Computed values

Sc3Pb7 [Cmmm] / DFT-r2SCAN / atomic volume: 26.5 Å3/atom
cubic ReFeRhGe [F-43m, cubic] / DFT-PBEsol / atomic volume: 13.4 Å3/atom
tetragonal Zr3In2Ga [P4/mmm, tetragonal] / DFT-r2SCAN / atomic volume: 20.9 Å3/atom
rhombohedral AgBiTe2 [R-3m, rhombohedral], R-3m starting geometry / PET-OMAD-S (machine-learned potential) / atomic volume: 28.2 Å3/atom [experiment: AgBiTe2 (P-3m1): volume 29.89 Å³/atom (diffraction)]
monoclinic Al8N4AsP3 [Cm, monoclinic], +1.5% uniaxial strain parallel to [010] / DFT-HSE06 / atomic volume: 14.9 Å3/atom
triclinic CuMoSe4 [P-1, triclinic] / DFT-PBEsol / atomic volume: 19.3 Å3/atom
monoclinic C7H5P [Pc, monoclinic], +1% uniaxial strain parallel to [010] / r²SCAN+D3(BJ) / atomic volume: 11.9 Å3/atom
tetragonal Al3Cu4 [I4/mmm, tetragonal] / EAM (force field) / atomic volume: 13.6 Å3/atom
tetragonal Ti8Ru3Cu5 [P4mm, tetragonal] / MACE-MPA-0 (machine-learned potential) / atomic volume: 14.6 Å3/atom
monoclinic ordered SnSe0.25S0.75 [Pm, monoclinic], ε_biax = -2.4% in the (010) plane / DFT-r2SCAN / atomic volume: 25.0 Å3/atom
orthorhombic Ge3SeTe2 [Pmmn, orthorhombic], +1.2% uniaxial strain parallel to [100] / DFT-PBEsol / atomic volume: 24.6 Å3/atom
Tl2MnF6 [P-3m1] / TM / atomic volume: 14.9 Å3/atom
η-AuSn4 [Ccce, orthorhombic] / MS-PBEl / atomic volume: 25.2 Å3/atom [experiment: AuSn4 (Aea2): volume 24.84 Å³/atom (diffraction)]
cubic Rh7Zn [Fm-3m, cubic] / PET-OMat-S (machine-learned potential) / atomic volume: 14.0 Å3/atom
tetragonal RuNi6Cu [P4/mmm, tetragonal] / HSE12 (remark: doubtful: it relaxed to a cell whose proportions differ from the given one's by over 8%) / atomic volume: 12.1 Å3/atom
Ag4Ge2S4TeSe [Cm], -2% biaxial strain in the (001) plane / PET-MAD-S 1.6 (machine-learned potential) / atomic volume: 24.0 Å3/atom
trigonal LaScO3 [P3m1, trigonal] / SevenNet-0 (machine-learned potential) / atomic volume: 14.3 Å3/atom [experiment: LaScO3 (Pnma): volume 13.31 Å³/atom (diffraction)]
Hf2ZrSiC4 [P3m1], P3m1 order with 10% unlike pairs / SevenNet-0 (machine-learned potential) / atomic volume: 14.5 Å3/atom
monoclinic C12H16CdN2O8 [C2/m, monoclinic], external pressure of 3 GPa / HSE06+D3(BJ) / atomic volume: 8.5 Å3/atom [experiment: C12H16CdN2O8 (C2/m) at ambient pressure: volume 9.86 Å³/atom (293 K, diffraction)]
orthorhombic CsGaSe2 [Immm, orthorhombic], external pressure of 8 GPa / DFT (LDA) / atomic volume: 24.6 Å3/atom
hexagonal WTa2S4Se2 [P-6m2, hexagonal], ε_biax = -4.5% in the (0001) plane / r²SCAN+D3(BJ) / atomic volume: 18.7 Å3/atom
TiV3O8 [Pm] / MACE-MPA-0 (machine-learned potential) / atomic volume: 16.9 Å3/atom
PdNi3B2 [Fmm2] / DFT-PBEsol / atomic volume: 9.3 Å3/atom
trigonal TaSiC2 [P3m1, trigonal], ε_biax = -0.8% in the (0001) plane / DFT-PBEsol / atomic volume: 12.0 Å3/atom